How well do first-principles methods describe wilhelmkleinite (ZnFe2(AsO4)2(OH)2)?

Volume: calculated: r2SCAN+U 11.06 Å³/atom | lab: 10.94 Å³/atom (diffraction)